DFT results

Within r2SCAN-L, rock-salt AgBr [Fm-3m] (remark: without LO-TO splitting) is found to have a top optical phonon of 81 cm⁻¹. Measurements on it find a highest zone-centre phonon of 79 cm⁻¹ (290 K, far-infrared reflection). Within DFT (LDA), CoRbF3 [Pm-3m] (remark: without LO-TO splitting) is found to have a top optical phonon of 429 cm⁻¹. In the lab, it shows a highest zone-centre phonon of 372.6 cm⁻¹ (infrared reflectivity fit). Within PET-OMAD, harmonic, on a structure that the potential relaxed and DFT didn't, HgTe [F-43m] (remark: without LO-TO splitting) is found to have a top optical phonon of 109 cm⁻¹. In the lab, HgTe (zinc blende, F-43m) shows a highest zone-centre phonon of 116 cm⁻¹ (film, 1.5 K, resonant Raman scattering). Within PET-OMAD, harmonic, on a structure that the potential relaxed and DFT didn't, wurtzite AlN [P63mc] (remark: without LO-TO splitting) is found to have a top optical phonon of 712 cm⁻¹. Experiment gives AlN (F-43m) a highest zone-centre phonon of 646 cm⁻¹ (film, infrared spectroscopic ellipsometry). Within HSEsol, CsCl-type TlBr (remark: without LO-TO splitting) is found to have a top optical phonon of 36 cm⁻¹. Measurements on it find a zone-centre TO phonon of 43 cm⁻¹ (table mostly at 300 K). B1 CrN was studied in PBE+U (remark: without LO-TO splitting), where its top optical phonon equals 368 cm⁻¹. When CrN (Fm-3m) is measured, the highest zone-centre phonon is 403 cm⁻¹ (film, 300 K, far-infrared ellipsometry). Within B3LYP, chalcopyrite GaAgS2 (remark: without LO-TO splitting) is found to have a top optical phonon of 342 cm⁻¹. When it is measured, the highest zone-centre phonon is 368 cm⁻¹ (a transverse E mode). Nb3KO8 [Cmcm] was studied in PET-MAD, harmonic, on a structure that the potential relaxed and DFT didn't (remark: without LO-TO splitting), where its top optical phonon equals 952 cm⁻¹. Within vdW-DF-cx, fluorite-type SrCl2 [Fm-3m] (remark: without LO-TO splitting) is found to have a top optical phonon of 184 cm⁻¹. delafossite GaCuO2 was studied in revPBE (remark: without LO-TO splitting), where its top optical phonon equals 660 cm⁻¹. Experimentally, it has a highest zone-centre phonon of 729 cm⁻¹ (rhombohedral delafossite, Raman spectroscopy). cubic SrF2 [Fm-3m] was studied in PET-OMAD, harmonic, on a structure that the potential relaxed and DFT didn't (remark: without LO-TO splitting), where its top optical phonon equals 280 cm⁻¹. In experiments on it, the highest zone-centre phonon is 383 cm⁻¹ (fluorite, 300 K). Sn4As3 [R-3m] was studied in HSEsol (remark: without LO-TO splitting), where its top optical phonon equals 177 cm⁻¹. In experiments on Sn4As3 (R3m), the highest zone-centre phonon is 178 cm⁻¹ (single crystal, polarized Raman).